First-principles data

BaLaC [P4/nmm] / HSE06 (remark: doubtful: it includes the strain energy of another functional's geometry) / formation energy per atom: 0.19 eV atom⁻¹
Na2ScInCl6 [R3], +2.25% uniaxial strain along [1-100], other dimensions held / HSEsol / calculated bandgap energy: 3.72 eV
VBSbO [P4/nmm] / HSE06 / calculated bandgap energy: 0.00 eV
Pb<sub>3</sub>Cl<sub>4</sub>Br<sub>2</sub> [P-3m1] / rev-vdW-DF2 / formation energy per atom: -1.24 eV atom⁻¹
Hf<sub>3</sub>PtCu<sub>2</sub>Zn<sub>3</sub> [P-62m] / optB88-vdW / density of states within about 0.2 eV of the Fermi energy: 0.817 states/eV per atom
orthorhombic BaSi<sub>2</sub>, at 4 gigapascals / HSE06 / calculated minimum direct energy gap: 1.248 eV; vs experiment: BaSi2 (Pnma): smallest direct gap = 1.39 eV (film, 500 nm, 295 K, direct absorption edge from photocurrent spectrum)
Cs<sub>3</sub>RhF<sub>6</sub> [Fm-3m] / PBEsol (remark: doubtful) / electron band mass: 1.50 m_e
GaBrF [P-1] / B3LYP / calculated minimum direct energy gap: 3.966 eV